Relaxed structures from a DFT study of In on W's site in WSe2 (P63/mmc)

They can include metastable forms and reference structures, such as a clean host or a free molecule. Learned potentials proposed many of the starting structures, and made any amorphous part.

A periodic cell (InSe76W37, charge -2, atomic moments summing to 0.9 μB), relaxed in r2SCAN+rVV10 with forces of up to 0.15 eV/Å left:
114
Lattice="-11.5501 -8.5737 0 -13.2001 5.7158 0 -6.6001 0 -13.1509" pbc="T T T"
Se -16.37 -7.698 -11.556
Se -18.166 -4.561 -11.551
Se -11.623 0.941 -11.551
Se -16.459 3.792 -11.552
Se -24.735 -4.753 -11.524
Se -21.432 -4.76 -11.501
Se -14.874 -4.757 -11.512
Se -26.356 -1.913 -11.543
Se -23.091 -1.891 -11.529
Se -13.233 -1.905 -11.524
Se -9.971 -1.932 -11.549
Se -19.822 -1.805 -11.55
Se -16.504 -1.824 -11.548
Se -24.777 0.949 -11.528
Se -8.397 0.882 -11.534
Se -21.477 0.993 -11.527
Se -18.164 0.999 -11.525
Se -14.861 0.972 -11.533
Se -19.816 3.843 -11.508
W -14.744 -6.669 -9.861
In -18.115 -6.627 -9.861
W -26.388 -3.811 -9.861
W -23.091 -3.794 -9.862
W -13.224 -3.811 -9.861
W -16.464 -3.675 -9.861
W -19.84 -3.65 -9.862
W -24.741 -0.959 -9.862
W -11.59 -0.952 -9.861
W -8.35 -1.038 -9.861
W -21.46 -0.903 -9.862
W -18.161 -0.901 -9.862
W -14.871 -0.917 -9.861
W -23.15 1.915 -9.861
W -19.821 1.938 -9.861
W -16.49 1.927 -9.861
W -13.222 1.908 -9.861
W -10.034 1.878 -9.862
W -18.079 4.676 -9.861
Se -16.369 -7.698 -8.166
Se -21.432 -4.76 -8.223
Se -14.874 -4.757 -8.21
Se -11.577 -4.767 -8.195
Se -18.166 -4.561 -8.172
Se -26.356 -1.913 -8.179
Se -23.091 -1.891 -8.194
Se -13.233 -1.905 -8.199
Se -9.971 -1.932 -8.173
Se -19.822 -1.805 -8.174
Se -16.505 -1.824 -8.175
Se -11.622 0.941 -8.172
Se -8.397 0.882 -8.189
Se -21.477 0.992 -8.196
Se -18.164 0.998 -8.198
Se -14.861 0.972 -8.19
Se -19.816 3.843 -8.214
Se -16.459 3.792 -8.171
Se -13.185 3.821 -8.198
Se -18.148 -6.668 -4.962
Se -14.845 -6.668 -4.953
Se -19.802 -3.809 -4.955
Se -16.497 -3.81 -4.955
Se -18.15 -0.953 -4.952
Se -14.848 -0.953 -4.951
Se -11.55 -0.953 -4.952
Se -8.25 -0.954 -4.957
Se -4.948 -0.953 -4.955
Se -19.8 1.905 -4.953
Se -16.5 1.906 -4.951
Se -13.2 1.908 -4.95
Se -9.901 1.907 -4.957
Se -11.549 -6.668 -4.944
Se -23.1 -3.808 -4.949
Se -13.197 -3.812 -4.95
Se -9.901 -3.813 -4.948
Se -21.452 -0.953 -4.948
Se -14.849 4.766 -4.949
W -13.2 -7.62 -3.28
W -21.45 -4.763 -3.286
W -18.149 -4.762 -3.293
W -14.849 -4.763 -3.286
W -11.549 -4.762 -3.279
W -8.249 -4.763 -3.285
W -23.099 -1.905 -3.279
W -19.8 -1.905 -3.286
W -16.499 -1.906 -3.288
W -13.199 -1.906 -3.285
W -9.898 -1.905 -3.287
W -6.599 -1.905 -3.288
W -18.15 0.953 -3.287
W -14.849 0.953 -3.286
W -11.55 0.953 -3.288
W -8.25 0.953 -3.295
W -4.948 0.954 -3.292
W -16.499 3.812 -3.286
W -13.2 3.812 -3.285
Se -14.853 -6.668 -1.619
Se -11.55 -6.668 -1.611
Se -23.099 -3.812 -1.617
Se -19.798 -3.812 -1.623
Se -16.501 -3.812 -1.623
Se -13.202 -3.81 -1.617
Se -9.897 -3.808 -1.617
Se -6.599 -3.809 -1.621
Se -21.447 -0.952 -1.617
Se -18.149 -0.953 -1.623
Se -14.851 -0.952 -1.622
Se -11.548 -0.952 -1.622
Se -4.95 -0.95 -1.624
Se -8.248 -0.95 -1.626
Se -16.5 1.905 -1.622
Se -13.199 1.905 -1.62
Se -9.898 1.904 -1.625
Se -6.6 1.906 -1.629
Se -14.85 4.763 -1.617

A periodic cell (InSe36W17, charge +1), relaxed in HSE06:
54
Lattice="9.9001 0 0 4.95 8.5737 0 0 0 13.1509" pbc="T T T"
Se 8.299 6.7 1.528
Se 1.813 0.83 1.608
Se 4.977 0.927 1.567
Se 8.164 0.897 1.627
Se 9.882 4.023 1.609
Se 11.54 6.712 1.563
Se 3.259 3.788 1.681
Se 6.626 3.807 1.658
Se 4.959 6.683 1.652
W 3.444 1.82 3.289
W 6.499 1.868 3.286
In 9.978 1.959 3.287
W 4.956 4.765 3.287
W 8.189 4.95 3.289
W 11.555 4.94 3.287
W 6.719 7.474 3.285
W 13.126 7.54 3.288
W 9.909 7.628 3.287
Se 8.165 0.897 4.946
Se 3.259 3.788 4.894
Se 6.625 3.806 4.917
Se 4.96 6.684 4.922
Se 1.813 0.831 4.965
Se 4.98 0.926 5.008
Se 9.881 4.024 4.968
Se 8.298 6.701 5.046
Se 11.541 6.711 5.011
Se 3.311 1.911 8.213
Se 6.611 1.912 8.213
Se 9.912 1.911 8.211
Se 4.958 4.768 8.211
Se 8.258 4.768 8.214
Se 11.562 4.769 8.212
Se 6.609 7.627 8.216
Se 9.912 7.63 8.218
Se 13.212 7.628 8.213
W 1.666 0.965 9.863
W 4.967 0.968 9.863
W 8.268 0.965 9.862
W 3.316 3.821 9.862
W 6.614 3.821 9.863
W 9.917 3.821 9.861
W 4.965 6.676 9.862
W 8.265 6.679 9.862
W 11.57 6.678 9.862
Se 3.311 1.912 11.512
Se 6.612 1.911 11.512
Se 9.911 1.912 11.514
Se 4.958 4.767 11.513
Se 8.259 4.767 11.508
Se 11.562 4.769 11.511
Se 6.609 7.625 11.51
Se 9.914 7.627 11.507
Se 13.212 7.627 11.511

A periodic cell (InSe36W17, charge -1, net moment 2 μB), relaxed in HSE06:
54
Lattice="9.9001 0 0 4.95 8.5737 0 0 0 13.1509" pbc="T T T"
Se 1.781 0.859 1.603
Se 4.965 0.929 1.568
Se 8.148 0.892 1.624
Se 9.886 3.984 1.598
Se 4.953 6.67 1.65
Se 8.279 6.692 1.576
Se 11.536 6.701 1.571
Se 3.268 3.793 1.673
Se 6.609 3.81 1.654
W 3.422 1.835 3.285
W 6.485 1.875 3.284
In 9.945 1.944 3.284
W 4.945 4.759 3.284
W 8.211 4.889 3.284
W 11.551 4.906 3.284
W 6.677 7.523 3.284
W 13.127 7.532 3.285
W 9.907 7.63 3.284
Se 8.149 0.891 4.945
Se 3.268 3.794 4.895
Se 6.61 3.81 4.913
Se 4.953 6.67 4.92
Se 1.781 0.859 4.966
Se 4.966 0.928 5.001
Se 9.886 3.983 4.971
Se 8.28 6.692 4.993
Se 11.536 6.7 4.997
Se 3.298 1.904 8.208
Se 6.6 1.904 8.208
Se 9.899 1.904 8.207
Se 4.947 4.761 8.207
Se 8.247 4.761 8.209
Se 11.549 4.761 8.207
Se 6.596 7.62 8.209
Se 9.899 7.622 8.212
Se 13.2 7.622 8.207
W 1.654 0.956 9.86
W 4.954 0.959 9.861
W 8.255 0.957 9.86
W 3.303 3.814 9.86
W 6.602 3.814 9.86
W 9.904 3.815 9.86
W 4.953 6.67 9.859
W 8.252 6.671 9.86
W 11.557 6.671 9.859
Se 3.297 1.904 11.512
Se 6.601 1.904 11.512
Se 9.899 1.904 11.513
Se 4.947 4.76 11.512
Se 8.247 4.761 11.51
Se 11.549 4.762 11.511
Se 6.597 7.619 11.511
Se 9.9 7.619 11.507
Se 13.199 7.621 11.511

A periodic cell (InSe36W17, charge -2, net moment 1 μB), relaxed in HSE06:
54
Lattice="9.9001 0 0 4.95 8.5737 0 0 0 13.1509" pbc="T T T"
Se 1.772 0.85 1.595
Se 4.945 0.938 1.598
Se 8.147 0.893 1.638
Se 6.595 3.817 1.646
Se 9.868 3.963 1.591
Se 8.277 6.678 1.577
Se 11.525 6.672 1.589
Se 3.286 3.812 1.653
Se 4.948 6.686 1.659
W 3.381 1.89 3.287
W 6.489 1.9 3.286
In 9.978 1.959 3.289
W 4.944 4.766 3.286
W 8.197 4.875 3.285
W 11.563 4.851 3.286
W 6.698 7.526 3.287
W 13.108 7.535 3.287
W 9.887 7.605 3.286
Se 8.147 0.891 4.936
Se 3.286 3.812 4.919
Se 6.596 3.816 4.924
Se 4.948 6.684 4.916
Se 1.774 0.848 4.98
Se 4.946 0.937 4.974
Se 9.868 3.962 4.981
Se 8.278 6.677 4.995
Se 11.524 6.671 4.984
Se 3.298 1.904 8.205
Se 6.599 1.903 8.205
Se 9.899 1.905 8.204
Se 4.947 4.762 8.204
Se 8.247 4.761 8.206
Se 11.548 4.761 8.204
Se 6.596 7.619 8.206
Se 9.898 7.622 8.209
Se 13.198 7.622 8.204
W 1.654 0.956 9.858
W 4.954 0.96 9.86
W 8.254 0.957 9.858
W 3.302 3.814 9.859
W 6.602 3.813 9.859
W 9.903 3.815 9.859
W 4.952 6.671 9.859
W 8.251 6.671 9.859
W 11.556 6.67 9.858
Se 3.297 1.904 11.514
Se 6.601 1.903 11.514
Se 9.899 1.904 11.513
Se 4.947 4.761 11.513
Se 8.246 4.76 11.511
Se 11.548 4.761 11.512
Se 6.597 7.62 11.511
Se 9.9 7.619 11.509
Se 13.198 7.622 11.512

A periodic cell (InSe36W17, charge -3), relaxed in HSE06:
54
Lattice="9.9001 0 0 4.95 8.5737 0 0 0 13.1509" pbc="T T T"
Se 1.764 0.873 1.603
Se 4.967 0.938 1.569
Se 8.151 0.895 1.61
Se 6.601 3.822 1.643
Se 9.89 3.966 1.595
Se 4.958 6.66 1.645
Se 8.272 6.689 1.605
Se 11.545 6.7 1.577
Se 3.278 3.8 1.661
W 3.413 1.854 3.285
W 6.483 1.896 3.282
In 9.925 1.932 3.284
W 4.943 4.757 3.284
W 8.219 4.855 3.281
W 11.559 4.885 3.283
W 6.655 7.544 3.287
W 13.142 7.524 3.287
W 9.914 7.634 3.284
Se 3.277 3.801 4.907
Se 6.603 3.821 4.919
Se 4.958 6.657 4.929
Se 1.768 0.87 4.969
Se 4.97 0.938 4.998
Se 8.152 0.892 4.959
Se 9.89 3.961 4.969
Se 8.274 6.687 4.963
Se 11.544 6.697 4.992
Se 3.299 1.903 8.203
Se 6.602 1.902 8.204
Se 9.9 1.906 8.204
Se 4.948 4.761 8.201
Se 8.248 4.761 8.205
Se 11.549 4.762 8.204
Se 6.596 7.618 8.204
Se 9.899 7.621 8.208
Se 13.2 7.623 8.201
W 1.655 0.955 9.858
W 4.955 0.96 9.861
W 8.255 0.957 9.86
W 3.304 3.813 9.86
W 6.602 3.812 9.86
W 9.903 3.817 9.861
W 4.952 6.67 9.86
W 8.25 6.671 9.86
W 11.558 6.671 9.859
Se 3.298 1.903 11.517
Se 6.602 1.903 11.519
Se 9.901 1.905 11.516
Se 4.948 4.761 11.519
Se 8.245 4.761 11.515
Se 11.55 4.763 11.516
Se 6.597 7.62 11.515
Se 9.9 7.62 11.512
Se 13.199 7.623 11.516

A periodic cell (InSe36W17, charge -1), relaxed in HSE06 with forces of up to 0.11 eV/Å left:
54
Lattice="9.9001 0 0 4.95 8.5737 0 0 0 13.1509" pbc="T T T"
Se 8.294 6.682 1.546
Se 1.78 0.839 1.605
Se 4.932 0.944 1.614
Se 8.125 0.874 1.632
Se 3.313 3.829 1.643
Se 6.618 3.813 1.645
Se 9.871 3.966 1.607
Se 11.522 6.658 1.588
Se 4.956 6.707 1.656
W 3.367 1.925 3.284
W 6.495 1.899 3.284
In 9.965 1.946 3.285
W 4.97 4.784 3.284
W 11.589 4.838 3.284
W 8.206 4.916 3.284
W 6.734 7.503 3.284
W 13.101 7.529 3.284
W 9.881 7.591 3.284
Se 8.125 0.873 4.936
Se 3.313 3.828 4.926
Se 6.618 3.812 4.923
Se 4.956 6.707 4.913
Se 1.781 0.837 4.963
Se 4.932 0.942 4.954
Se 9.872 3.967 4.963
Se 8.294 6.683 5.021
Se 11.523 6.658 4.98
Se 3.298 1.905 8.208
Se 6.598 1.903 8.208
Se 9.898 1.903 8.207
Se 4.948 4.762 8.207
Se 8.247 4.761 8.209
Se 11.548 4.76 8.207
Se 6.597 7.62 8.21
Se 9.899 7.623 8.212
Se 13.198 7.621 8.208
W 1.654 0.957 9.86
W 4.953 0.96 9.86
W 8.253 0.956 9.86
W 3.303 3.814 9.86
W 6.603 3.813 9.86
W 9.904 3.814 9.859
W 4.953 6.671 9.86
W 8.252 6.671 9.86
W 11.556 6.67 9.859
Se 3.297 1.905 11.513
Se 6.599 1.903 11.513
Se 9.898 1.904 11.513
Se 4.948 4.761 11.512
Se 8.247 4.76 11.509
Se 11.548 4.76 11.511
Se 6.597 7.62 11.51
Se 9.9 7.62 11.508
Se 13.198 7.62 11.511

A periodic cell (InSe36W17, net moment 3 μB), relaxed in HSE06:
54
Lattice="9.9001 0 0 4.95 8.5737 0 0 0 13.1509" pbc="T T T"
Se 1.772 0.855 1.585
Se 4.965 0.939 1.595
Se 8.161 0.897 1.604
Se 6.606 3.81 1.65
Se 9.878 3.976 1.584
Se 4.951 6.671 1.648
Se 8.274 6.688 1.588
Se 11.541 6.693 1.593
Se 3.277 3.8 1.658
W 3.381 1.853 3.283
W 6.517 1.877 3.286
In 9.945 1.942 3.285
W 4.941 4.756 3.284
W 8.229 4.865 3.285
W 11.545 4.865 3.285
W 6.672 7.551 3.284
W 9.907 7.627 3.284
W 13.135 7.56 3.283
Se 3.277 3.799 4.91
Se 6.606 3.811 4.92
Se 4.951 6.671 4.92
Se 1.77 0.854 4.982
Se 4.962 0.937 4.974
Se 8.16 0.898 4.966
Se 9.88 3.977 4.987
Se 8.275 6.687 4.981
Se 11.543 6.694 4.976
Se 3.299 1.904 8.21
Se 6.599 1.903 8.21
Se 9.899 1.904 8.208
Se 4.947 4.761 8.209
Se 8.247 4.762 8.21
Se 11.549 4.761 8.209
Se 6.597 7.619 8.211
Se 9.898 7.621 8.212
Se 13.2 7.621 8.209
W 1.654 0.956 9.86
W 4.954 0.959 9.86
W 8.255 0.957 9.859
W 3.304 3.814 9.859
W 6.603 3.814 9.859
W 9.904 3.815 9.859
W 4.953 6.671 9.86
W 8.252 6.671 9.859
W 11.556 6.672 9.859
Se 3.298 1.904 11.51
Se 6.6 1.904 11.51
Se 9.899 1.905 11.511
Se 4.948 4.761 11.511
Se 8.247 4.761 11.508
Se 11.549 4.762 11.509
Se 6.598 7.619 11.509
Se 9.899 7.619 11.507
Se 13.198 7.62 11.509

A periodic cell (InSe36W17, net moment 1 μB), relaxed in HSE06:
54
Lattice="9.9001 0 0 4.95 8.5737 0 0 0 13.1509" pbc="T T T"
Se 8.29 6.69 1.54
Se 1.79 0.835 1.602
Se 4.954 0.932 1.589
Se 8.142 0.884 1.623
Se 9.874 3.991 1.604
Se 4.954 6.689 1.645
Se 11.529 6.69 1.575
Se 3.277 3.801 1.666
Se 6.612 3.808 1.652
W 3.4 1.858 3.284
W 6.5 1.879 3.284
In 9.949 1.943 3.285
W 4.955 4.78 3.284
W 8.198 4.928 3.285
W 11.554 4.896 3.284
W 6.711 7.485 3.283
W 13.119 7.533 3.284
W 9.893 7.614 3.284
Se 8.142 0.883 4.945
Se 3.278 3.801 4.903
Se 6.612 3.807 4.917
Se 4.954 6.689 4.923
Se 1.79 0.834 4.966
Se 4.955 0.931 4.98
Se 9.875 3.991 4.967
Se 8.289 6.691 5.029
Se 11.529 6.689 4.994
Se 3.298 1.905 8.209
Se 6.599 1.904 8.209
Se 9.899 1.904 8.206
Se 4.947 4.761 8.208
Se 8.247 4.761 8.21
Se 11.549 4.761 8.208
Se 6.597 7.62 8.211
Se 9.899 7.623 8.214
Se 13.199 7.621 8.209
W 1.653 0.957 9.86
W 4.953 0.96 9.86
W 8.255 0.957 9.86
W 3.303 3.814 9.86
W 6.602 3.814 9.86
W 9.904 3.814 9.859
W 4.953 6.67 9.859
W 8.252 6.671 9.86
W 11.556 6.67 9.859
Se 3.298 1.905 11.512
Se 6.6 1.904 11.511
Se 9.899 1.905 11.513
Se 4.947 4.76 11.512
Se 8.247 4.76 11.508
Se 11.549 4.761 11.51
Se 6.597 7.619 11.509
Se 9.901 7.62 11.506
Se 13.199 7.62 11.51

A periodic cell (InSe36W17, charge +1), relaxed in DD-RSH-CAM:
54
Lattice="9.9001 0 0 4.95 8.5737 0 0 0 13.1509" pbc="T T T"
Se 8.298 6.7 1.525
Se 1.815 0.828 1.598
Se 4.977 0.929 1.565
Se 8.164 0.897 1.618
Se 9.881 4.026 1.599
Se 4.96 6.682 1.645
Se 11.542 6.712 1.562
Se 3.26 3.788 1.673
Se 6.625 3.809 1.651
W 3.439 1.822 3.289
W 6.502 1.87 3.286
In 9.979 1.96 3.287
W 4.955 4.765 3.287
W 8.188 4.946 3.289
W 11.555 4.934 3.287
W 6.716 7.476 3.285
W 13.13 7.541 3.288
W 9.909 7.628 3.287
Se 3.26 3.788 4.902
Se 6.624 3.807 4.924
Se 4.96 6.682 4.928
Se 1.815 0.829 4.975
Se 4.98 0.928 5.01
Se 8.165 0.897 4.956
Se 9.88 4.027 4.978
Se 8.297 6.701 5.049
Se 11.542 6.71 5.013
Se 3.31 1.911 8.209
Se 6.611 1.911 8.209
Se 9.912 1.911 8.207
Se 4.958 4.767 8.207
Se 8.258 4.768 8.21
Se 11.562 4.768 8.208
Se 6.608 7.626 8.212
Se 9.912 7.63 8.214
Se 13.211 7.627 8.209
W 1.666 0.965 9.863
W 4.967 0.968 9.863
W 8.268 0.965 9.862
W 3.316 3.821 9.862
W 6.613 3.821 9.863
W 9.917 3.821 9.861
W 4.965 6.676 9.862
W 8.265 6.679 9.862
W 11.57 6.678 9.862
Se 3.31 1.912 11.517
Se 6.611 1.911 11.516
Se 9.911 1.912 11.518
Se 4.958 4.766 11.517
Se 8.259 4.767 11.512
Se 11.561 4.768 11.515
Se 6.608 7.625 11.514
Se 9.914 7.627 11.511
Se 13.211 7.627 11.515

A periodic cell (InSe36W17, charge -1, net moment 2 μB), relaxed in DD-RSH-CAM:
54
Lattice="9.9001 0 0 4.95 8.5737 0 0 0 13.1509" pbc="T T T"
Se 1.783 0.857 1.594
Se 4.965 0.93 1.564
Se 8.147 0.892 1.615
Se 6.61 3.81 1.649
Se 9.885 3.987 1.589
Se 4.953 6.671 1.645
Se 8.279 6.692 1.572
Se 11.537 6.702 1.568
Se 3.268 3.793 1.669
W 3.42 1.835 3.285
W 6.487 1.875 3.284
In 9.946 1.944 3.284
W 4.945 4.759 3.284
W 8.212 4.888 3.284
W 11.55 4.905 3.284
W 6.676 7.524 3.284
W 13.128 7.534 3.285
W 9.907 7.63 3.284
Se 3.267 3.794 4.9
Se 6.61 3.81 4.918
Se 4.953 6.67 4.925
Se 1.783 0.857 4.975
Se 4.967 0.929 5.004
Se 8.148 0.89 4.954
Se 9.886 3.986 4.98
Se 8.28 6.691 4.996
Se 11.537 6.7 5.001
Se 3.298 1.904 8.204
Se 6.599 1.904 8.204
Se 9.899 1.904 8.203
Se 4.947 4.761 8.203
Se 8.247 4.761 8.205
Se 11.548 4.761 8.203
Se 6.596 7.619 8.205
Se 9.898 7.622 8.208
Se 13.199 7.621 8.203
W 1.654 0.956 9.86
W 4.954 0.96 9.861
W 8.255 0.957 9.86
W 3.303 3.814 9.86
W 6.602 3.814 9.86
W 9.904 3.815 9.86
W 4.953 6.67 9.86
W 8.252 6.671 9.86
W 11.557 6.671 9.859
Se 3.297 1.904 11.516
Se 6.601 1.903 11.516
Se 9.899 1.904 11.517
Se 4.947 4.76 11.517
Se 8.247 4.76 11.514
Se 11.549 4.761 11.514
Se 6.596 7.619 11.514
Se 9.9 7.619 11.511
Se 13.199 7.62 11.515

A periodic cell (InSe36W17, charge -2, net moment 1 μB), relaxed in DD-RSH-CAM:
54
Lattice="9.9001 0 0 4.95 8.5737 0 0 0 13.1509" pbc="T T T"
Se 1.774 0.849 1.586
Se 4.945 0.939 1.594
Se 8.146 0.892 1.63
Se 6.596 3.817 1.642
Se 9.868 3.966 1.583
Se 8.277 6.679 1.573
Se 11.526 6.673 1.585
Se 3.285 3.811 1.651
Se 4.948 6.686 1.655
W 3.38 1.886 3.287
W 6.491 1.898 3.285
In 9.978 1.958 3.289
W 4.944 4.767 3.286
W 8.199 4.876 3.285
W 11.561 4.852 3.286
W 6.697 7.527 3.287
W 13.109 7.536 3.288
W 9.887 7.605 3.286
Se 8.146 0.89 4.944
Se 3.285 3.811 4.922
Se 6.598 3.816 4.928
Se 4.948 6.684 4.921
Se 1.777 0.846 4.989
Se 4.946 0.937 4.978
Se 9.868 3.966 4.989
Se 8.277 6.677 4.998
Se 11.525 6.672 4.988
Se 3.298 1.904 8.201
Se 6.599 1.903 8.201
Se 9.898 1.905 8.2
Se 4.947 4.762 8.2
Se 8.247 4.761 8.202
Se 11.548 4.761 8.2
Se 6.596 7.619 8.202
Se 9.898 7.622 8.205
Se 13.198 7.622 8.199
W 1.654 0.956 9.858
W 4.954 0.96 9.86
W 8.254 0.957 9.858
W 3.302 3.814 9.859
W 6.602 3.813 9.859
W 9.903 3.816 9.859
W 4.952 6.671 9.859
W 8.251 6.671 9.859
W 11.557 6.67 9.858
Se 3.296 1.904 11.518
Se 6.601 1.903 11.518
Se 9.899 1.904 11.517
Se 4.947 4.761 11.518
Se 8.246 4.76 11.515
Se 11.548 4.761 11.516
Se 6.597 7.62 11.515
Se 9.899 7.619 11.512
Se 13.198 7.622 11.517

A periodic cell (InSe36W17, charge -3), relaxed in DD-RSH-CAM:
54
Lattice="9.9001 0 0 4.95 8.5737 0 0 0 13.1509" pbc="T T T"
Se 1.766 0.871 1.595
Se 4.967 0.938 1.565
Se 8.149 0.894 1.601
Se 6.602 3.821 1.64
Se 9.89 3.97 1.588
Se 4.959 6.661 1.643
Se 8.272 6.689 1.6
Se 11.546 6.701 1.573
Se 3.277 3.799 1.658
W 3.413 1.852 3.285
W 6.484 1.894 3.282
In 9.926 1.932 3.284
W 4.943 4.757 3.284
W 8.222 4.857 3.281
W 11.556 4.887 3.283
W 6.658 7.545 3.287
W 13.14 7.525 3.287
W 9.913 7.634 3.284
Se 3.276 3.8 4.909
Se 6.605 3.821 4.922
Se 4.958 6.658 4.932
Se 1.771 0.868 4.977
Se 4.97 0.938 5.002
Se 8.151 0.89 4.967
Se 9.89 3.964 4.976
Se 8.274 6.687 4.968
Se 11.544 6.698 4.996
Se 3.299 1.903 8.199
Se 6.602 1.902 8.199
Se 9.9 1.906 8.2
Se 4.948 4.761 8.196
Se 8.247 4.761 8.201
Se 11.549 4.761 8.199
Se 6.595 7.618 8.2
Se 9.899 7.621 8.204
Se 13.2 7.623 8.197
W 1.656 0.954 9.858
W 4.955 0.96 9.861
W 8.255 0.957 9.86
W 3.304 3.813 9.86
W 6.601 3.812 9.86
W 9.903 3.818 9.861
W 4.951 6.67 9.86
W 8.25 6.671 9.86
W 11.558 6.671 9.859
Se 3.297 1.903 11.521
Se 6.602 1.902 11.523
Se 9.901 1.904 11.519
Se 4.948 4.761 11.523
Se 8.245 4.761 11.519
Se 11.549 4.763 11.52
Se 6.596 7.62 11.519
Se 9.9 7.62 11.516
Se 13.199 7.624 11.52

A periodic cell (InSe36W17, charge -1), relaxed in DD-RSH-CAM:
54
Lattice="9.9001 0 0 4.95 8.5737 0 0 0 13.1509" pbc="T T T"
Se 8.293 6.682 1.546
Se 1.782 0.838 1.595
Se 4.933 0.945 1.611
Se 8.124 0.873 1.621
Se 3.312 3.828 1.639
Se 6.617 3.814 1.64
Se 9.871 3.969 1.599
Se 4.956 6.707 1.65
Se 11.524 6.659 1.584
W 3.365 1.923 3.284
W 6.499 1.9 3.284
In 9.964 1.944 3.285
W 4.97 4.784 3.284
W 11.586 4.839 3.284
W 8.208 4.912 3.284
W 6.731 7.506 3.284
W 13.104 7.53 3.284
W 9.883 7.592 3.284
Se 8.124 0.872 4.947
Se 3.312 3.828 4.929
Se 6.617 3.813 4.928
Se 4.957 6.706 4.919
Se 1.783 0.836 4.972
Se 4.933 0.944 4.957
Se 9.872 3.97 4.972
Se 8.293 6.683 5.022
Se 11.524 6.659 4.984
Se 3.297 1.905 8.204
Se 6.598 1.903 8.204
Se 9.898 1.903 8.203
Se 4.948 4.762 8.203
Se 8.247 4.76 8.205
Se 11.548 4.76 8.203
Se 6.596 7.62 8.206
Se 9.899 7.623 8.208
Se 13.197 7.62 8.203
W 1.654 0.957 9.86
W 4.953 0.961 9.86
W 8.253 0.956 9.86
W 3.303 3.814 9.86
W 6.603 3.813 9.86
W 9.904 3.814 9.859
W 4.953 6.671 9.86
W 8.252 6.671 9.86
W 11.556 6.67 9.859
Se 3.297 1.904 11.517
Se 6.599 1.903 11.517
Se 9.898 1.903 11.517
Se 4.948 4.761 11.516
Se 8.247 4.76 11.513
Se 11.548 4.76 11.515
Se 6.597 7.62 11.514
Se 9.9 7.62 11.512
Se 13.198 7.62 11.516

A periodic cell (InSe36W17, net moment 3 μB), relaxed in DD-RSH-CAM:
54
Lattice="9.9001 0 0 4.95 8.5737 0 0 0 13.1509" pbc="T T T"
Se 1.774 0.854 1.576
Se 4.965 0.94 1.592
Se 8.16 0.896 1.594
Se 6.606 3.81 1.645
Se 9.878 3.979 1.575
Se 4.952 6.671 1.643
Se 8.274 6.688 1.585
Se 11.542 6.693 1.589
Se 3.277 3.8 1.654
W 3.379 1.853 3.283
W 6.52 1.878 3.286
In 9.945 1.942 3.285
W 4.941 4.756 3.284
W 8.23 4.864 3.285
W 11.544 4.862 3.285
W 6.671 7.552 3.284
W 9.907 7.627 3.284
W 13.137 7.562 3.283
Se 3.277 3.799 4.915
Se 6.606 3.811 4.925
Se 4.951 6.671 4.925
Se 1.772 0.853 4.991
Se 4.962 0.939 4.977
Se 8.158 0.897 4.975
Se 9.88 3.98 4.996
Se 8.274 6.687 4.984
Se 11.544 6.694 4.979
Se 3.299 1.903 8.206
Se 6.599 1.903 8.205
Se 9.899 1.904 8.204
Se 4.947 4.761 8.204
Se 8.247 4.761 8.206
Se 11.548 4.761 8.205
Se 6.596 7.619 8.207
Se 9.898 7.62 8.208
Se 13.199 7.62 8.205
W 1.654 0.956 9.86
W 4.954 0.959 9.86
W 8.255 0.957 9.859
W 3.304 3.814 9.859
W 6.603 3.814 9.859
W 9.904 3.815 9.859
W 4.953 6.671 9.86
W 8.252 6.671 9.859
W 11.556 6.672 9.859
Se 3.297 1.904 11.514
Se 6.6 1.904 11.514
Se 9.898 1.904 11.514
Se 4.947 4.76 11.514
Se 8.247 4.761 11.512
Se 11.548 4.762 11.513
Se 6.597 7.619 11.513
Se 9.899 7.619 11.511
Se 13.198 7.62 11.513

A periodic cell (InSe36W17, net moment 1 μB), relaxed in DD-RSH-CAM:
54
Lattice="9.9001 0 0 4.95 8.5737 0 0 0 13.1509" pbc="T T T"
Se 8.29 6.691 1.537
Se 1.792 0.832 1.594
Se 4.954 0.934 1.587
Se 8.141 0.883 1.616
Se 6.612 3.808 1.647
Se 9.873 3.995 1.597
Se 4.954 6.688 1.64
Se 11.53 6.689 1.573
Se 3.278 3.801 1.662
W 3.397 1.859 3.284
W 6.502 1.881 3.284
In 9.952 1.944 3.285
W 4.955 4.78 3.284
W 8.197 4.928 3.285
W 11.553 4.892 3.284
W 6.709 7.484 3.283
W 13.123 7.534 3.284
W 9.893 7.614 3.284
Se 3.278 3.801 4.907
Se 6.612 3.807 4.922
Se 4.955 6.688 4.929
Se 1.793 0.831 4.973
Se 4.955 0.932 4.981
Se 8.141 0.883 4.952
Se 9.873 3.996 4.974
Se 8.289 6.691 5.031
Se 11.531 6.689 4.995
Se 3.298 1.905 8.206
Se 6.599 1.904 8.206
Se 9.899 1.904 8.203
Se 4.947 4.761 8.204
Se 8.246 4.761 8.207
Se 11.549 4.761 8.205
Se 6.596 7.62 8.209
Se 9.899 7.623 8.21
Se 13.199 7.621 8.206
W 1.653 0.957 9.86
W 4.953 0.96 9.86
W 8.255 0.957 9.86
W 3.303 3.814 9.86
W 6.601 3.814 9.86
W 9.904 3.814 9.859
W 4.952 6.67 9.859
W 8.252 6.671 9.86
W 11.556 6.67 9.859
Se 3.298 1.904 11.515
Se 6.599 1.903 11.514
Se 9.899 1.904 11.516
Se 4.947 4.76 11.515
Se 8.247 4.76 11.511
Se 11.549 4.761 11.513
Se 6.597 7.619 11.512
Se 9.901 7.62 11.509
Se 13.199 7.62 11.513
